Calculated properties

At the r2SCAN+D3(BJ) level, NaBaLaCl6 in P3 (remark: doubtful: it includes the strain energy of another functional's geometry) shows a formation energy from the elements of -2.75 eV atom⁻¹.
According to PBEsol, orthorhombic AuSi₂P₃ in Imm2 has a softest optical mode frequency at q = 0 (negative if unstable) of 46.49 cm⁻¹, a mean phonon thermal conductivity κ_ph at a temperature of 300 K of 7.862 W m⁻¹ K⁻¹ and a mean κ_lat of the monoisotopic crystal at room temperature of 7.915 W m⁻¹ K⁻¹.
At the r2SCAN level, Pb3S2Se in C2/c (-1.6% biaxial strain in the (001) plane) shows a computed band gap of 0.42 eV.
According to PBEsol, Ga5B3As8 in R3m has an atomic volume of 19.1 Å3/atom.
At the PBEsol level, tetragonal ZnMgSeS in I4₁md (remark: without LO-TO splitting) shows a highest-frequency Γ mode without LO–TO splitting of 280 cm⁻¹.
At the HISS level, monoclinic RhTi in P2/m shows an atomic volume of 14.5 Å3/atom. In experiments on RhTi (P4/mmm), the volume is 14.95 Å³/atom (diffraction).
According to BEEF-vdW, orthorhombic ZnAuLaMg in Imm2 has a density of states N(E) averaged over approximately E_F ± 0.4 eV of 0.609 states/eV per atom.
At the r2SCAN level, rhombohedral cesium lead tribromide in R3̄c shows an atomic volume of 41.0 Å3/atom. Experiment gives CsPbBr3 (Pnma) a volume of 39.83 Å³/atom (diffraction).
According to r2SCAN, orthorhombic PbSi₅ in Imm2 has a bulk modulus of 79 GPa.
At the rVV10 level, rhombohedral disilicon hexabromide in R3̄ (3 GPa) shows an atomic volume of 27.9 Å3/atom. In the lab, SiBr3 (C2/m) at ambient pressure shows a volume of 33.76 Å³/atom (173 K, diffraction).
According to PBEsol, monoclinic Cd₂Pb₂SSe₃ in Pm has a cell parameter a of 7.106 Å, a b lattice parameter of 4.116 Å, a lattice constant c of 7.119 Å, a ρ_calc of 7.681 g cm⁻³, a nearest-neighbor distance averaged over all atoms of 2.834 Å and a lattice angle β of the conventional cell of 109.4 deg.
At the LDA level, alpha-cadmium(II) sulfate in Pmn2₁ (2 GPa) shows an atomic volume of 11.3 Å3/atom. In the lab, CdSO4 (Pmn21) at ambient pressure shows a volume of 12.12 Å³/atom (diffraction).